First-principles data

Within Stillinger-Weber (force field), Cd2TeSe (P-4m2) is found to have a volume per atom of 30.7 Å³ per atom.

Within PET-MAD-S 1.6 (machine-learned potential), orthorhombic SnSiO₄ (C222₁, orthorhombic) (ε_biax = -1% in the (001) plane) is found to have a volume per atom of 16.0 Å³ per atom.

Within PBEsol, ZrTaSi2 (P21/m) (-2.4% uniaxial strain along [001]) is found to have a volume per atom of 15.9 Å³ per atom.

Within PBE, monoclinic ZrTi₅N₄O₆ (Cm, monoclinic) (ε_biax = -0.5% in the (001) plane) is found to have a volume per atom of 12.1 Å³ per atom.

trigonal RhCo₂ (P3̄m1, trigonal) (ε_biax = +1% in the (0001) plane) was studied in PBEsol, where its volume per atom equals 11.8 Å³ per atom.

Within PET-MAD-S 1.6 (machine-learned potential), tetragonal Ba₂BiNbO₆ (P4/mmm, tetragonal) is found to have a volume per atom of 15.7 Å³ per atom.

Within PBEsol, L12 MnNi₃ is found to have a volume per atom of 10.8 Å³ per atom. In experiments on it, the volume is 11.60 Å³/atom (diffraction).

Within PBEsol, LaCo2B2 (I4/mmm) is found to have a volume per atom of 12.8 Å³ per atom.

Within PBE, tetragonal Cu₂InGaTe₄ (I4̄, tetragonal) is found to have a volume per atom of 29.8 Å³ per atom.

Within MACE-MPA-0 (machine-learned potential), tetragonal K₂WF₄Cl₂ (P4/mmm, tetragonal) is found to have a volume per atom of 21.8 Å³ per atom.

cubic FeSiAs (F4̄3m, cubic) was studied in r2SCAN, where its volume per atom equals 13.8 Å³ per atom.

Within r2SCAN, trigonal Cu₂GeHfO₄ (P3̄m1, trigonal) is found to have a volume per atom of 13.6 Å³ per atom.

rocksalt germanium telluride was studied in PW91, where its volume per atom equals 27.2 Å³ per atom. In the lab, it shows a volume of 27.27 Å³/atom (diffraction).

Within GFN1-xTB (tight binding), rhombohedral In₅P₃As₂ (R3m, rhombohedral) is found to have a volume per atom of 27.1 Å³ per atom.

Within PBE+U, monoclinic Ba₅Ni₄CO₁₃ (Pm, monoclinic) is found to have a volume per atom of 14.3 Å³ per atom.

Within r2SCAN, hexagonal close-packed magnesium (at p = 1.5 GPa) is found to have a volume per atom of 21.7 Å³ per atom. Experimentally, Mg (P63/mmc) at ambient pressure has a volume of 23.24 Å³/atom (diffraction).

HfZr2S6 (P-3m1) was studied in LDA, where its volume per atom equals 17.9 Å³ per atom.

Within PBEsol, monoclinic K₂As₄S₇ (C2/c, monoclinic) is found to have a volume per atom of 24.3 Å³ per atom.

Within SevenNet-l3i5 (machine-learned potential), tetragonal LaTiO₂S (P4/mmm, tetragonal) is found to have a volume per atom of 15.1 Å³ per atom.

trigonal Mg₂Br₃I (P3m1, trigonal) was studied in LDA, where its volume per atom equals 26.8 Å³ per atom.

rhombohedral tribarium tungstate (R3̄, rhombohedral) was studied in PET-MAD-S 1.6+D3(BJ) (machine-learned potential), where its volume per atom equals 18.2 Å³ per atom.

Within LDA, orthorhombic SnGeO₂ (Cmc2₁, orthorhombic) is found to have a volume per atom of 15.2 Å³ per atom.

monoclinic Co₃NiSi₈ (C2/m, monoclinic) (-1.2% [001] uniaxial strain) was studied in PBE, where its volume per atom equals 12.9 Å³ per atom.

Within PBE, cubic SnSi₃C₄ (P4̄3m, cubic) (+0.8% [111] uniaxial strain) is found to have a volume per atom of 11.9 Å³ per atom.

Within PBE, hexagonal dihafnium sulfide (P6₃/mmc, hexagonal) (ε_biax = -0.8% in the (0001) plane) is found to have a volume per atom of 19.3 Å³ per atom.

Within PBEsol, tetragonal ZrAgGe (I4/mmm, tetragonal) (+1% [110] uniaxial strain) is found to have a volume per atom of 18.0 Å³ per atom.

trigonal InGaAl₂N₄ (P3m1, trigonal) was studied in PBE, where its volume per atom equals 12.2 Å³ per atom.

Within PBEsol, cubic CoNi₃W₈ (Pm3̄m, cubic) is found to have a volume per atom of 15.6 Å³ per atom.

Within r2SCAN, orthorhombic Ta₃Nb (Cmmm, orthorhombic) is found to have a volume per atom of 18.1 Å³ per atom.

tetragonal Au₂ZnGeS₄ (I4̄2m, tetragonal) was studied in WC, where its volume per atom equals 21.2 Å³ per atom.

Within PBEsol, tetragonal BaMnSb₂ (I4/mmm, tetragonal) is found to have a volume per atom of 29.0 Å³ per atom. In the lab, BaMnSb2 (I4/mmm) shows a volume of 31.22 Å³/atom (diffraction).

Within revPBE+D3(BJ), tetragonal magnesium metagermanate (P4mm, tetragonal) (at p = 0.5 GPa) is found to have a volume per atom of 11.3 Å³ per atom. In the lab, MgGeO3 (C2/c) at ambient pressure shows a volume of 10.88 Å³/atom (293 K, diffraction).